Computed values

Compound; Symmetry; Case; Theory; Remark; Computed band-gap energy [eV]; expt.
monoclinic C4H8N2OS; #14; at 4 GPa; r2SCAN+D3(BJ); -; 3.0; -
blue gold (AuIn2); -; -; HISS; -; 0.0; band gap = 0 eV (a metal, no gap)
SrSi4O9; C2; -; r2SCAN; -; 5.4; -
cubic RbBaHgBi; #216; -; TM; -; 0.7; -
tetragonal Ir4Cd3Si; #139; -; r2SCAN; -; 0.0; -
Cs2CrF4; I4/mmm; -; HSE06; not the ground state; 3.3; -
monoclinic Ba3Ag2Bi4; #12; -; HISS; -; 0.0; -
PbCl2-type cadmium difluoride; -; on the lattice of CaF2; evGW@r2SCAN; -; 6.5; unstrained CdF2 (Fm-3m): band gap = 7.8 eV (an indirect gap, at an unstated temperature)
orthorhombic CZGeS; #40; +0.75% biaxial strain in the (100) plane; PBEsol; -; 0.0; unstrained Cu2ZnGeS4 (wurtz-stannite, Pmn21): band gap = 2.25 eV (direct)
TaTiNbW4Cr; R-3m; R-3m order with 100% unlike pairs; r2SCAN; -; 0.0; -
orthorhombic CrAsSiO; #59; spins 90° spiral; PBEsol; -; 0.0; -
monoclinic H2CdF4; #12; at 2.5 GPa; LDA; -; 4.6; -